Computed values

Q: What does DFT (PBE) give for V4C3N (space group Pm-3m) (remark: doubtful: it includes the strain energy of another functional's geometry)?
A: The formation energy is -0.64 eV per atom.

Task: estimate the PET-MAD-S 1.6+D3(BJ) (machine-learned potential) result for ordered In0.5Ga0.5Se (space group R3m).
Answer: lowest optical phonon at the zone centre (negative if imaginary) 45.41 cm⁻¹

Task: estimate the DFT (PBE) result for InYN2 (space group P4/mmm) (-1% [110] uniaxial strain).
Answer: computed band gap 0.00 eV

Task: estimate the WC result for WV2CN2 (space group Pm) (remark: doubtful: it includes the strain energy of another functional's geometry).
Answer: formation energy -0.64 eV per atom

Q: What does DFT (PBEsol) give for Al2RhPt (space group P4/mmm) (at p = 12 GPa)?
A: The density of states within about 0.2 eV of the Fermi level is 0.389 states/eV per atom.

Task: estimate the DFT (PBE) result for CuW (space group P4/mmm) (-3% biaxial strain parallel to (001)).
Answer: volume 13.7 Å³ per atom

Q: What does DFT (PBE) give for Nb3Zr2CN4 (space group Immm) (-3% biaxial strain parallel to (001))?
A: The longest distance from Zr to its first shell of neighbours is 2.265 Å and the strain normal to the (001) plane is 3.314 %.

Task: estimate the Stillinger-Weber (force field) result for HgZnTe2 (space group R3m) (+2.4% biaxial strain in the (0001) plane, other dimensions held) (remark: without LO-TO splitting).
Answer: highest zone-center phonon 253 cm⁻¹

Q: What does HSE06@PBE give for α-mercurous molybdate (+0.8% [001] uniaxial strain) (remark: doubtful: the k-points may have missed a band edge, or a crossing of bands)?
A: The computed band gap is 2.60 eV.

Q: What does r2SCAN+D3(BJ) give for GaN5O14 (space group I-4) (at p = 4.5 GPa)?
A: The computed smallest direct gap is 2.405 eV.

Q: What does DFT (PBE) give for potassium nitrate (KNO3) (space group R3m) (+3% [1-100] uniaxial strain) (remark: doubtful)?
A: The lattice constant c is 9.320 Å.
When unstrained KNO3 (R3m) is measured, a = 5.433, c = 8.825 Å (123 K, diffraction).

Task: estimate the DFT (PBE) result for NiIrRu2 (space group Pmm2).
Answer: formation energy 0.05 eV per atom

Q: What does AM05 give for face-centered cubic titanium?
A: The volume is 16.7 Å³ per atom.
In experiments on Ti (P63/mmc), the volume is 17.64 Å³/atom (diffraction).

Q: What does DFT-LDA give for NbHfCN (space group R3m)?
A: The computed band gap is 0.00 eV.

Q: What does SevenNet-0 (machine-learned potential) give for In2Zn2O5 (space group P6_3/mmc)?
A: The lowest optical phonon at the zone centre (negative if imaginary) is 31.91 cm⁻¹.

Task: estimate the SevenNet-l3i5 (machine-learned potential) result for FeMnSr2O6 (space group Fm-3m) (at p = 2.5 GPa).
Answer: volume 11.8 Å³ per atom

Task: estimate the PBE+D4 result for a nanosheet of gallium(II) telluride (GaTe) (strained +1.5% along both in-plane axes).
Answer: electron affinity 3.85 eV

Task: estimate the GFN1-xTB (tight binding) result for Ga7P4As3 (space group R3m).
Answer: elastic constant C44 31.37 GPa, Poisson's ratio (Hill average) 0.266, Vickers hardness (empirical estimate) 5.304 GPa, longitudinal speed of sound in a polycrystal 5.063 km/s, transverse speed of sound in a polycrystal 2.857 km/s and elastic Debye temperature 332.4 K

Q: What does GFN1-xTB (tight binding) give for cubic indium(III) nitride (-2.4% biaxial strain parallel to (001)) (remark: without LO-TO splitting)?
A: The highest zone-center phonon is 436 cm⁻¹.
Experimentally, InN (F-43m) has a highest zone-centre phonon of 457 cm⁻¹ (film, Raman scattering).

Task: estimate the MACE-MPA-0 (machine-learned potential) result for Cu2SrO2 (space group I4_1/amd).
Answer: volume 15.1 Å³ per atom

Task: estimate the optB88-vdW result for MoHfSe3Te (space group P3m1).
Answer: computed band gap 0.00 eV

Q: What does PET-OMat-S (machine-learned potential) give for GeGa2Se2Te2 (space group I-4m2)?
A: The volume is 25.8 Å³ per atom.

Q: What does revPBE give for gamma-Si3N4 (space group Fd-3m)?
A: The computed smallest direct gap is 3.515 eV.
Experiment gives it a band gap of 5.05 eV (γ, spinel, direct).

Task: estimate the HSEsol result for ScGe2SbS5 (space group P3m1).
Answer: computed band gap 1.05 eV